SrTiF₅ in C2/c, at 1.5 GPa by r2SCANh => computed E_g 2.34 eV
Ti₆Al₂C in P4/mmm by hybrid DFT (HSE06) => computed E_g 0.00 eV
In₂AlGaSe₆ in P1, at 8 GPa by hybrid DFT (HSE06) => computed E_g 2.01 eV
Sr₄HfPbO₈ in P2/m by DFT-LDA => computed E_g 2.02 eV
orthorhombic magnesium silicon nitride in Pna2₁, +1.6% biaxial strain in the (001) plane, other dimensions held by M06-SX => computed E_g 5.58 eV [expt.: unstrained MgSiN2 (wurtzite-type superstructure, orthorhombic, Pna21): band gap = 5.6 eV (powder, X-ray absorption and emission spectroscopy)]
Mg₄NbS₅ in I4/m by hybrid DFT (HSE06) => computed E_g 0.00 eV
MgZn₂Se₂Te in Cm by DFT (r2SCAN) => computed E_g 2.00 eV
2H-WSe2 in P63/mmc, +3% uniaxial strain along [11-20] by HSEsol => computed E_g 1.41 eV [expt.: unstrained WSe2 (2H, P63/mmc): band gap = 1.2 eV]
omega-zirconium in P6/mmm by GAM => computed E_g 0.00 eV [expt.: band gap = 0 eV (ω, a metal, no gap)]
HfZr₂O₆ in Cm by CAM-B3LYP => computed E_g 9.00 eV
Ca₂V₂O₇ (calcium pyrovanadate) in P-1, +3% uniaxial strain along [010], other dimensions held by DFT (r2SCAN) => computed E_g 3.18 eV [expt.: unstrained Ca2V2O7 (P-1): band gap = 2.67 eV (powder, UV-visible absorption edge)]
KI₂ in C2/m by hybrid DFT (HSE06) => computed E_g 2.89 eV